Simulation summary

DFT-HSE06 gives Lu2TeSeH2 (space group P-6m2) (2 + 2 superlattice) a theoretical energy band gap of 2.04 eV.

HISS gives Cs₂KInBr₄ (space group P2/m, #10) (at a pressure of 6 GPa) a theoretical energy band gap of 3.23 eV.

DFT-PBEsol predicts that Mg₃NiO₄ (space group Pm3̄m, #221) (uniaxial [110] strain of -3%) has a theoretical energy band gap of 1.00 eV.

DFT-PBEsol gives In₂SnTeO₈ (space group Cmmm, #65) (at a pressure of 2 GPa) a theoretical energy band gap of 0.65 eV.

r²SCAN+SOC predicts that Nb₄MoWC₂N₄ (space group Cm, #8) has a theoretical energy band gap of 0.00 eV.

DFT-HSE06 gives CoC₂N₂S₂ (space group C2/m, #12) (at a pressure of 2 GPa) a theoretical energy band gap of 2.59 eV. When CoC2N2S2 (C2/m) at ambient pressure is measured, the band gap is 3.2 eV (powder, diffuse reflectance).

rVV10+SOC predicts that CdCo₂O₃ (space group P3m1, #156) (remark: not the ground state) has a theoretical energy band gap of 0.00 eV.

HSEsol+SOC predicts that PbSnSSe (space group P2/m, #10) (biaxially strained by -1.6% in the (010) plane) has a theoretical energy band gap of 0.30 eV.

MN15 gives GeSe₂ (space group I4̄2d, #122) (ε_biax = +3% in the (110) plane, all other strains zero) a theoretical energy band gap of 4.07 eV. As measured, unstrained GeSe2 (amorphous, glass) has an optical gap of 2.24 eV (approximate).

HISS gives Ba2CaS3 (space group P-3m1) a theoretical energy band gap of 3.43 eV.

DFT (LDA) predicts that Pb2Fe2OS2F2 (space group I4/mmm) (at 2 GPa) has a theoretical energy band gap of 0.00 eV.

DFT-HSE06 predicts that ZrN (space group P6̄2m, #189) (ε_biax = +2.4% in the (0001) plane, all other strains zero) has a theoretical energy band gap of 0.00 eV. Experiment gives unstrained ZrN (Fm-3m) a band gap of 0 eV (a metal, no gap).

DFT-HSE06 gives ZrAuIn (space group F4̄3m, #216) (ε_biax = -2.25% in the (111) plane, all other strains zero) a theoretical energy band gap of 0.67 eV.

HISS gives CsAcS2 (space group R-3m) a theoretical energy band gap of 3.94 eV.

MS1 gives ZnNbF₆ (space group P312, #149) (at a pressure of 15 GPa) a theoretical energy band gap of 0.00 eV.

HISS predicts that SrMgOTe (space group P6₃mc, #186) has a theoretical energy band gap of 3.49 eV.

DFT-HSE06 predicts that BaPb₃S₄ (space group Cmmm, #65) (uniaxial [010] strain of -1.6%) has a theoretical energy band gap of 1.29 eV.

DFT-HSE06 gives HfAg₂ (space group P4/nmm, #129) (at a pressure of 5 GPa) a theoretical energy band gap of 0.00 eV.

PBEsol+D3 gives TeAsCl (space group P3m1, #156) a theoretical energy band gap of 0.95 eV.

DFT (LDA) predicts that W₂CoIr₃ (space group R3̄m, #166) (remark: not the ground state) has a theoretical energy band gap of 0.00 eV.

HISS predicts that WV₂N (space group C2/m, #12) has a theoretical energy band gap of 0.00 eV.

DFT-PBEsol predicts that CuAgIn₂S₂Se₂ (space group P1, #1) (remark: doubtful: the gap is so narrow that the bands may be crossed or inverted) has a theoretical energy band gap of 0.03 eV.

evGW@r²SCAN gives Ti₃GeO₈ (space group Pmmm, #47) (same cell size and shape as Sn₃GeO₈) a theoretical energy band gap of 2.84 eV.

SOGGA11-X gives RaSnF6 (space group R-3) (at 3 GPa) a theoretical energy band gap of 10.03 eV.

HSE06+D3(BJ) gives HfV₂S₆ (space group P3̄1m, #162) (remark: doubtful) a theoretical energy band gap of 0.32 eV.

DFT-HSE06 predicts that ReRuRhGe (space group F4̄3m, #216) has a theoretical energy band gap of 0.00 eV.

DFT-PBEsol predicts that Cu₂SnS₃ (space group Imm2, #44) (at a pressure of 3 GPa) has a theoretical energy band gap of 0.00 eV.

DFT (LDA) gives Ta₂CoAl₃ (space group R3̄m, #166) (at a pressure of 7.5 GPa) a theoretical energy band gap of 0.00 eV.

DFT-HSE06 predicts that Zn₅AuCu₂ (space group I4/mmm, #139) (same cell size and shape as Pd₅AuCu₂) has a theoretical energy band gap of 0.00 eV.

DFT-PBEsol gives PdGa₇ (space group Fm3̄m, #225) a theoretical energy band gap of 0.00 eV.

B1WC gives 4H-ZnS (space group P6₃mc, #186) (uniaxial [112̄0] strain of +1.2%) a theoretical energy band gap of 3.20 eV. In the lab, unstrained ZnS (4H, P63mc) shows a band gap of 3.85 eV.

DFT-HSE06 gives KInO2 (space group P63/mmc) (+2% biaxial strain in the (11-20) plane, other dimensions held) a theoretical energy band gap of 3.43 eV.